InAlGa3BP6 (space group Cm) by r2SCAN => electron effective mass 0.25 m_e
Cs2KRhF6 (space group Fm-3m, no. 225), (110) slab, 12.7-Å-thick slab by HSE06 => calculated min. direct gap 4.260 eV
Ca6Mg2N (space group Fm-3m, no. 225), (111) slab, 11.8-Å-thick slab by HSE06 (remark: doubtful: it includes the strain energy of another functional's geometry) => specific surface energy 0.57 J m⁻²
NbTi2SnS8 (space group C2, no. 5), Zr_Ti defect (site 1 of 2), substitution level 1/8 by HSE06+D3(BJ) => ΔE_sub -0.72 eV
tantalum diboride (space group I4_1/amd, no. 141), (100) slab, 9.5-Å-thick slab by N12 => electronic density of states near the Fermi level (within about 0.2 eV) 0.245 states/eV per atom
InAlAsSb (space group Pmn21) by LDA => calculated min. direct gap 0.218 eV
Nb4PdPt5 (space group Cmmm, no. 65) by r2SCAN => formation energy -0.59 eV per atom
Ba2ThCu2S5 (space group C2/m, no. 12), (010) slab, 8.1-Å-thick slab by PBEsol => specific surface energy 0.79 J m⁻²
BaSr2Fe3O9 (space group P-3m1) by HSE06 => average volume per atom 11.6 Å^3/atom
calcium titanate-type magnesium aluminum oxide, H_O defect (next to 4 Al), substitution level 1/40 by HSE06 => ΔE_sub 7.75 eV
rhombohedral CrCl3 (space group R-3) by HSE06 => largest single-site spin moment (m_max) 3.007 μ_B; vs lab value: ordered moment = 2.86 μB (for Cr, at 5.5 K, by neutron diffraction, on a single crystal)
YCuOSe (space group P4/nmm, no. 129), (100) slab, 3.8-Å-thick slab by r2SCAN+D3(BJ)-ATM => specific surface energy 0.90 J m⁻²
NiCuAl2 (space group Fm-3m), (110) surface, 8.2 Å film by r2SCAN => workfunction 4.76 eV
Pb4SnS4Se (space group C2/m, no. 12) by r2SCAN => lattice parameter a 7.328 angstrom, lattice constant b 4.231 angstrom, lattice parameter c 17.45 angstrom
LaInOSe2 (space group Aem2), neutral La vacancy, 30-atom cell, from the pure elements by r2SCAN => ΔE_f 12.09 eV
Pd4Ag5 (space group C2/m), Cu substituting for Pd (next to 8 Ag and 4 Pd), 1 in 16 by SG4 => electronic density of states near the Fermi level (within about 0.4 eV) 0.470 states/eV per atom